Computed values

Q: What does r2SCAN give for YNbO4 (yttrium niobium oxide) (P2/c)?
A: The theoretical direct band gap is 4.159 eV.
In experiments on YNbO4 (monoclinic fergusonite, C2/c), the band gap is 4.55 eV (powder, UV-vis diffuse reflectance).

Q: What does r2SCAN+D3(BJ) give for NbReS2Se2 (P-6m2) (+1.5% isotropic strain within the (0001) plane)?
A: The electronic density of states near the Fermi level (within about 0.2 eV) is 0.670 states/eV per atom, the energy difference ΔE with respect to the unstrained lattice is 6.556 meV per atom and the mean in-plane normal stress in the tension-positive convention is 3.538 GPa.

Task: estimate the PET-OMAD-S (machine-learned potential) result for Sr2NbTiO6 (strontium niobium titanium oxide) (P4/mmm).
Answer: volume per atom 12.4 Å³ per atom

Task: estimate the PBEsol result for rutile (TiO2).
Answer: total-energy difference E − E_Pnma -34.78 meV per atom

Task: estimate the PBEsol result for In3GaPSb2As (Pmm2).
Answer: cell parameter a 4.331 Å, lattice parameter b 8.725 Å, unit-cell parameter c 6.159 Å, D_calc 5.448 g/cm3, average nearest-neighbor distance 2.578 Å and shortest Ga–neighbor distance in the first coordination shell 2.540 Å

Q: What does PBEsol give for KLaCrO4 (potassium lanthanum chromium oxide) (I4mm)?
A: The maximum atom-resolved spin moment is 1.871 Bohr magnetons.

Task: estimate the PBE result for SrPbZr2O6 (strontium lead zirconium oxide) (P4/mmm) (remark: doubtful).
Answer: electron effective mass m* 0.84 m0

Task: estimate the GFN1-xTB (tight binding) result for In4GaBN6 (Cm) (remark: without LO-TO splitting).
Answer: highest Γ-point phonon frequency 742 cm⁻¹

Task: estimate the SevenNet-l3i5 (machine-learned potential) result for Ga2NP (P3m1) (+1.5% isotropic strain within the (0001) plane).
Answer: volume per atom 16.6 Å³ per atom

Q: What does PBE give for Si2GeSn (P3m1)?
A: The electronic density of states near the Fermi level (within about 0.2 eV) is 0.246 states/eV per atom.

Task: estimate the PBEsol result for GaAlSb2 (gallium aluminum antimonide) (R3m) (-1.5% [0001] uniaxial strain).
Answer: volume per atom 28.7 Å³ per atom

Q: What does PBE give for ZrTi2PtSi4 (zirconium titanium platinum silicide) (Pm)?
A: The electronic density of states near the Fermi level (within about 0.2 eV) is 0.448 states/eV per atom.

Task: estimate the PBEsol result for cubic perovskite BaTiO3 (+1% [110] uniaxial strain).
Answer: electron effective mass m* 0.57 m0
Experimentally, unstrained BaTiO3 (P4mm) has an electron mass of 6.5 m_e.

Task: estimate the PW91 result for SrHg intermetallic (Pm-3m).
Answer: theoretical band gap Eg 0.00 eV

Task: estimate the PBEsol result for Cd2AsCl (R3m).
Answer: volume per atom 28.6 Å³ per atom

Task: estimate the MACE-MPA-0 (machine-learned potential) result for GeSi3 (P-4m2) (+1.5% isotropic strain within the (100) plane).
Answer: energy difference ΔE with respect to the unstrained lattice 4.882 meV per atom and mean in-plane normal stress in the tension-positive convention 2.435 GPa

Q: What does PBE give for Sc2InN3 (Immm)?
A: The θD from elastic constants is 655.7 K.

Q: What does LDA give for W2Si3Ge (Amm2) (+2.4% isotropic strain within the (001) plane)?
A: The electronic density of states near the Fermi level (within about 0.2 eV) is 0.123 states/eV per atom.

Q: What does PBE give for CaCu5-type LaCu5 (P6/mmm)?
A: The volume per atom is 16.1 Å³ per atom.

Q: What does PBE+U give for BaPr2Mn2O7 (Cmcm)?
A: The cell parameter a is 20.71 Å, the lattice parameter b is 5.662 Å and the unit-cell parameter c is 5.594 Å.

Q: What does PBE+D3(BJ) give for K3HI2 (P4/mmm) (with the lattice vectors of Rb3HI2)?
A: The electron effective mass m* is 0.47 m0.

Q: What does PBE give for HfZrSn2S8 (hafnium zirconium tin sulfide) (C2/m)?
A: The volume per atom is 24.2 Å³ per atom.

Q: What does AM05 give for PbSi6C4Ge3 (R3m)?
A: The volume per atom is 14.9 Å³ per atom.

Task: estimate the rev-vdW-DF2 result for ZrTiGe2 (zirconium titanium germanide) (R-3m).
Answer: volume per atom 19.0 Å³ per atom

Task: estimate the PBE result for Au2CuInSn4 intermetallic (Pmn2_1) (under 0.5 GPa pressure).
Answer: volume per atom 24.4 Å³ per atom

Task: estimate the PBE result for RhCoAl2 (P4/mmm) (-1.5% uniaxial strain along [100]) (remark: without LO-TO splitting).
Answer: highest Γ-point phonon frequency 379 cm⁻¹

Q: What does PET-OMAD-S (machine-learned potential) give for AlTaO4 (aluminum tantalum oxide) (Cmmm) ([100], [001] shear strain component = +1.8%)?
A: The energy difference ΔE with respect to the unstrained lattice is 1.215 meV per atom and the shearing stress (τ) is 2.072 GPa.

Task: estimate the LDA result for InGa3N3As (P3m1).
Answer: volume per atom 14.5 Å³ per atom

Q: What does MACE-MPA-0 (machine-learned potential) give for chalcopyrite CuTlSe2 (+1.5% isotropic strain within the (001) plane)?
A: The energy difference ΔE with respect to the unstrained lattice is 1.425 meV per atom and the mean in-plane normal stress in the tension-positive convention is 0.575 GPa.

Task: estimate the MACE-MPA-0+D3(BJ) (machine-learned potential) result for LuSi2NbO8 (I-4m2).
Answer: volume per atom 11.0 Å³ per atom

Q: What does Stillinger-Weber (force field) give for HgZnSe2 (mercury zinc selenide) (P3m1) (+1% isotropic strain within the (0001) plane)?
A: The energy difference ΔE with respect to the unstrained lattice is 1.746 meV per atom and the mean in-plane normal stress in the tension-positive convention is 1.100 GPa.

Task: estimate the PBEsol result for LiDy4MnCd2 intermetallic (R-3m).
Answer: formation enthalpy -0.07 eV/atom